Calculated properties

With DFT-PBEsol, we obtain for tetragonal Pb4SSnTe4 (I4/mmm, #139) (uniaxial strain ∥ [001]: -1.6%) a cell volume per atom of 31.2 Å3/atom.

With r²SCAN+D3(BJ), we obtain for C22H14N2 (P21/c) (at 1 GPa) a cell volume per atom of 8.6 Å3/atom. In the lab, C22H14N2 (P21/c) at ambient pressure shows a volume of 9.59 Å³/atom (293 K, diffraction).

With rev-vdW-DF2, we obtain for trigonal Ga2Mg2S5 (P-3m1, #164) ((0001) biaxial strain, ε = +2%) a cell volume per atom of 20.8 Å3/atom.

With EAM (force field), we obtain for tetragonal Co4Ni3Pd2Pt (P4mm, #99) (10 GPa) a cell volume per atom of 11.6 Å3/atom.

With DFT-r2SCAN, we obtain for monoclinic AuSb3Sn2 (Cm, #8) (Cm ordering) a cell volume per atom of 33.9 Å3/atom.

Calculations on corundum-type Mg4Ta2O9 (P-3c1) (P-3c1 order with 50% unlike pairs) with SevenNet-l3i5 (machine-learned potential) yield a cell volume per atom of 11.1 Å3/atom. Measurements on Mg4Ta2O9 (P-3c1) find a volume of 10.82 Å³/atom (diffraction).

With MACE-MPA-0 (machine-learned potential), we obtain for rhombohedral GeNi3RuSi3 (R3, #146) a cell volume per atom of 12.1 Å3/atom.

Calculations on orthorhombic Ga2HfNi (Cmcm, #63) with SevenNet-0 (machine-learned potential) yield a cell volume per atom of 15.4 Å3/atom. When Ga2HfNi (I4mm) is measured, the volume is 15.16 Å³/atom (diffraction).

Calculations on tetragonal MnPd8 (I4/mmm, #139) ((110) biaxial strain, ε = -0.5%) with DFT-r2SCAN yield a cell volume per atom of 14.9 Å3/atom.

Calculations on triclinic C4H4N2O3 (P-1, #2) (1.5 GPa) with rVV10 yield a cell volume per atom of 8.4 Å3/atom. When C4H4N2O3 (P-1) at ambient pressure is measured, the volume is 9.08 Å³/atom (150 K, diffraction).

Calculations on orthorhombic ClF3Si (Cmc21, #36) (3 GPa) with HSE06+D3 yield a cell volume per atom of 15.5 Å3/atom.

With rev-vdW-DF2, we obtain for monoclinic Pt2S5SeTi (Cm, #8) (uniaxial strain ∥ [100]: +0.75%) a cell volume per atom of 19.3 Å3/atom.